We ran LDA on tetragonal Sr4PBiO [I4mm] (remark: doubtful) and found that its direction-averaged hole mass mh (harmonic mean) is 0.270 mₑ.
When K3InNb2O8 [P-3m1] is calculated with r²SCAN+D3(BJ)-ATM, the direction-averaged hole mass mh (harmonic mean) is 2.455 mₑ.
When tetragonal LaCuNiGe2 [I-4m2] is calculated with PBEsol, the average volume per atom is 17 A^3/atom.
When orthorhombic AlInPBi [Pmm2] is calculated with LDA, the lowest zone-center optical phonon frequency (negative if imaginary) is 45.30 cm⁻¹.
When tetragonal ScMg2Sb [P4/mmm] is calculated with HSE06 (remark: doubtful: it includes the strain energy of another functional's geometry), the ΔEf is -0.4 eV/atom.
We ran r²SCAN on tetragonal W2IrPt [I4/mmm] and found that its average volume per atom is 15 A^3/atom.
We ran EAM (force field) on orthorhombic TiCu3 [Pmmn] (-1.5% uniaxial strain along [100], other dimensions held) and found that its strain energy Es is 2.021 meV per atom and its uniaxial stress (+ tensile, − compressive) is -3.348 GPa.
When 3R-AgInO2 is calculated with HSE06, the a is 3.296 Å, the c-axis lattice parameter is 18.89 Å, the mass per unit volume is 7.141 g/cm³, the average distance from each atom to its closest neighbor is 2.107 Å, the shortest center-to-vertex distance in the In coordination polyhedron is 2.181 Å and the distance from In to its farthest first-shell neighbor is 2.181 Å. As measured, it has a = 3.276, c = 18.875 Å (3-layer polytype, powder X-ray diffraction).
When hexagonal Hf2Al [P63/mmc] is calculated with r²SCAN, the mass per unit volume is 10.78 g/cm³, the average distance from each atom to its closest neighbor is 2.836 Å, the a is 4.818 Å, the c-axis lattice parameter is 5.887 Å and the avg. 1NN shell distance (Hf site) is 3.071 Å. In experiments on Hf2Al (I4/mcm), the density is 10.283 g/cm³ (X-ray).
When tetragonal Sr3Sc2O5S [P4/mmm] (+1.5% biaxial strain in the (001) plane) is calculated with HSE06, the theoretical energy band gap is 4.6 eV.
We ran PET-OMat-S (machine-learned potential) on rhombohedral In2Ga5P3Bi4 [R3m] and found that its B0 is 43 GPa.
When tetragonal BeMg3O4 [I-42m] is calculated with PBEsol, the effective mass of electrons is 0.36 mₑ.
We ran MACE-MPA-0 (machine-learned potential) on orthorhombic NbVFe [Imma] (on the lattice of NbMnFe) and found that its lowest zone-center optical phonon frequency (negative if imaginary) is 129.2 cm⁻¹.
We ran HSE06 on hexagonal TiZrCGe [P-6m2] (remark: without LO-TO splitting) and found that its ω_max(Γ) is 603 cm⁻¹.
We ran SCAN0 on rhombohedral B7NSb6 [R3] and found that its theoretical energy band gap is 2.6 eV.
We ran r²SCAN-L on CsCdCl3 [P63/mmc] and found that its average volume per atom is 30 A^3/atom. As measured, CsCdCl3 (Pm-3m) has a volume of 28.12 Å³/atom (diffraction).